{"formula": "K2HgAs6O15", "sg": "P3", "xc": "r2SCAN+rVV10", "heat of formation [eV per atom]": -1.4}
{"formula": "CaCu2O4", "sg": "I41/a", "xc": "DFT (r2SCAN)", "heat of formation [eV per atom]": -1.5}
{"formula": "La2SiO4Te", "sg": "Pbcm", "xc": "DFT (r2SCAN)", "heat of formation [eV per atom]": -3.2}
{"formula": "Zr2Ta4C5", "sg": "C2/m", "xc": "DFT (r2SCAN)", "heat of formation [eV per atom]": -0.8}
{"formula": "Bi2InTe3", "sg": "P-3m1", "xc": "r2SCAN+rVV10", "heat of formation [eV per atom]": -0.2}
{"formula": "BaMg2AsN", "sg": "Cmcm", "xc": "DFT (r2SCAN)", "heat of formation [eV per atom]": -0.9}
{"formula": "In4PbBi2Te", "sg": "P4mm", "xc": "r2SCAN+rVV10", "heat of formation [eV per atom]": -0.1}
{"formula": "L12 CoNi3", "xc": "DFT (r2SCAN)", "heat of formation [eV per atom]": 0.0}
{"formula": "CdHfO3", "sg": "R3c", "xc": "DFT (r2SCAN)", "heat of formation [eV per atom]": -2.8}
{"formula": "Na3SiTe3", "sg": "P21/c", "xc": "r2SCAN+rVV10", "heat of formation [eV per atom]": -0.8}
{"formula": "Ag2SO2", "sg": "P213", "xc": "DFT (r2SCAN)", "heat of formation [eV per atom]": -0.7}
{"formula": "Ca2ZnGa", "sg": "Pmc21", "xc": "DFT (r2SCAN)", "heat of formation [eV per atom]": -0.4}
{"formula": "Ca3Al2Hf2SiO12", "sg": "I4122", "xc": "DFT (r2SCAN)", "heat of formation [eV per atom]": -3.5}
{"formula": "YPtPb", "sg": "P-62m", "xc": "DFT (PBEsol)", "heat of formation [eV per atom]": -0.9}
{"formula": "Fe5O8", "sg": "C2/m", "xc": "r2SCAN+U", "heat of formation [eV per atom]": -1.5}
{"formula": "CuZn2AlS4", "sg": "I-42m", "xc": "DFT (r2SCAN)", "heat of formation [eV per atom]": -1.0}
{"formula": "Ni7Cu5", "sg": "P63", "xc": "DFT (r2SCAN)", "heat of formation [eV per atom]": 0.0}
{"formula": "PtGaAl", "sg": "F-43m", "xc": "DFT (r2SCAN)", "heat of formation [eV per atom]": -0.8}
{"formula": "Mg4CdZnTe2Se4", "sg": "P21", "xc": "r2SCAN+rVV10", "heat of formation [eV per atom]": -1.1}
{"formula": "ZrTiSi", "sg": "I4/mmm", "xc": "DFT (PBEsol)", "heat of formation [eV per atom]": -0.8}
{"formula": "LaRuSi3", "sg": "I4mm", "xc": "DFT (r2SCAN)", "heat of formation [eV per atom]": -0.7}
{"formula": "TiTc2Si6", "sg": "Fmmm", "xc": "DFT (r2SCAN)", "heat of formation [eV per atom]": -0.5}
{"formula": "NaCaPO4", "sg": "Pnma", "xc": "DFT (r2SCAN)", "heat of formation [eV per atom]": -2.9, "measured": "NaCaPO4 (beta, orthorhombic low-temperature phase, Pna21): formation enthalpy -2018 kJ/mol (powder, 298.15 K, acid-solution calorimetry in 5 N HCl)"}
{"formula": "Mg5Ta4O15", "sg": "P3c1", "xc": "hybrid DFT (HSE06)", "heat of formation [eV per atom]": -2.9}